[PBEsol] hexagonal GaSc5N6 (P-6m2, #187): conduction-band effective mass = 0.51 mₑ
[SevenNet-0+D3(BJ) (machine-learned potential)] rhombohedral Hf2ZrS6 (R-3, #148): lowest zone-center optical phonon frequency (negative if imaginary) = 62.22 cm^-1
[PET-MAD-S 1.6+D3(BJ) (machine-learned potential)] monoclinic BiSb3S2Te4 (Cm, #8) (remark: without LO-TO splitting): highest Γ-point phonon frequency = 231 cm^-1
[PBE+U] trigonal K2Sb2Ni2O7 (P-3m1, #164): largest on-site spin moment = 2.050 Bohr magnetons
[PBE] orthorhombic BaPbSn2O6 (Amm2, #38) (remark: doubtful): calculated band gap = 0.77 eV
[LDA] W3Ge2Si4 (I4/mmm), +2.25% biaxial strain in the (001) plane, other dimensions held: density of electronic states g(E) within roughly 0.2 eV on either side of the Fermi level = 0.151 states/eV per atom
[MS2] trigonal Se (P3121): calculated minimum direct band gap = 1.788 eV; vs measured: smallest direct gap 1.95 eV (at an unstated temperature)
[PBE] RuNiI6, freestanding sheet: net magnetic moment μ = 0.00 μB per atom
[PBEsol+D3] cubic AlP: cell volume per atom = 20.3 Å³/atom
[PBE] rhombohedral CdZrBi2 (R-3m, #166): density of electronic states g(E) within roughly 0.2 eV on either side of the Fermi level = 0.470 states/eV per atom, ⟨vF⟩ = 6.322 10⁵ m/s
[PBE] trigonal Ba2SrZr2SnO9 (P3m1, #156), +1% biaxial strain in the (0001) plane: cell length a = 5.996 angstrom, c-axis lattice parameter = 7.212 angstrom, calculated density = 5.971 g/cc, avg. NN distance rNN = 2.269 angstrom, shortest Sr nearest-neighbour distance = 2.905 angstrom, longest Sr–X distance (X = first-shell neighbor) = 2.998 angstrom
[SevenNet-l3i5 (machine-learned potential)] rhombohedral In3GaSb2As2 (R3m, #160): incompressibility = 40 GPa
[PBEsol] cubic ZrO2 (Fm-3m, #225) (remark: doubtful): cell volume per atom = 10.8 Å³/atom; vs measured: volume 11.34 Å³/atom (diffraction)
[LDA] zinc-blende ZnS (F-43m), -3.6% biaxial strain in the (001) plane, other dimensions held: strain-induced change in total energy = 31.15 meV atom⁻¹, average of the two in-plane principal stresses (tension taken as positive) = -8.021 GPa
[PBE] B1 LuN (remark: doubtful): cell volume per atom = 13.4 Å³/atom; vs measured: volume 13.53 Å³/atom (diffraction)
[PBEsol] Sr2N (R-3m), +0.5% uniaxial strain along [0001]: mean transverse strain ε_trans = -0.016 %
[PBEsol] Ni2Si (Pnma), +1% uniaxial strain along [100]: cell volume per atom = 10.7 Å³/atom; vs measured: unstrained Ni2Si (Pnma): volume 10.92 Å³/atom (diffraction)
[r2SCAN] MgHgF3 (Pm-3m): cell volume per atom = 12.7 Å³/atom
[TPSS] tetragonal CuO (P42/mmc, #131), +4.5% biaxial strain in the (100) plane, other dimensions held: density of electronic states g(E) within roughly 0.2 eV on either side of the Fermi level = 0.569 states/eV per atom, ⟨vF⟩ = 2.915 10⁵ m/s
[LDA] tetragonal Sr2HfRuO6 (P4/mmm, #123) (remark: doubtful): E_f = -3.05 eV/atom
[PBEsol] hexagonal ordered In0.5Al0.5As (P-6m2, #187): density of electronic states g(E) within roughly 0.2 eV on either side of the Fermi level = 0.483 states/eV per atom, ⟨vF⟩ = 4.650 10⁵ m/s
[PET-OMat-S (machine-learned potential)] rhombohedral ordered Sn0.3Ge0.7 (R3m, #160), +0.75% biaxial strain in the (0001) plane: cell volume per atom = 28.0 Å³/atom
[r2SCAN+rVV10] monoclinic BiMnS3 (C2/m, #12) (remark: doubtful: it includes the strain energy of another functional's geometry): E_f = -0.55 eV/atom
[PBE] tetragonal TaSbO5 (I4mm, #107): conduction-band effective mass = 0.84 mₑ
[SCAN] TaTi3Si4 (Pmmm), -0.8% uniaxial strain along [100]: density of electronic states g(E) within roughly 0.2 eV on either side of the Fermi level = 0.519 states/eV per atom
[PBEsol] NbWS4, freestanding sheet, on the lattice of NbWSe4: avg. NN distance rNN = 2.432 angstrom, thickness excluding van der Waals radii = 3.045 angstrom, average distance from the S site to its 3 nearest neighbors = 2.453 angstrom
[optB88-vdW] tetragonal CoNi6Cu (P4/mmm, #123), +1.6% uniaxial strain along [001], other dimensions held: net magnetic moment μ = 0.62 μB per atom
[PET-MAD-S 1.6 (machine-learned potential)] cubic Cs2SnBr6 (Fm-3m, #225): incompressibility = 11 GPa; vs measured: bulk modulus 11 GPa (powder, synchrotron X-ray diffraction to 20 GPa)
[PBEsol] LiTiO2 (R3m): E_f = -2.65 eV/atom
[PBE+D3(BJ)] rhombohedral MgSiN2 (R-3m, #166): calculated band gap = 4.17 eV; vs measured: MgSiN2 (wurtzite-type superstructure, orthorhombic, Pna21): band gap 5.6 eV (powder, X-ray absorption and emission spectroscopy)
[PET-OMAD-S (machine-learned potential)] Ag3In3BiSb (Pmm2): E_f = 0.07 eV/atom
[LAK] orthorhombic Nb3VO8 (Cmmm, #65), +2.4% uniaxial strain along [001]: density of electronic states g(E) within roughly 0.4 eV on either side of the Fermi level = 0.436 states/eV per atom, spin polarization near the Fermi level = 35.43 %, largest on-site spin moment = 2.232 Bohr magnetons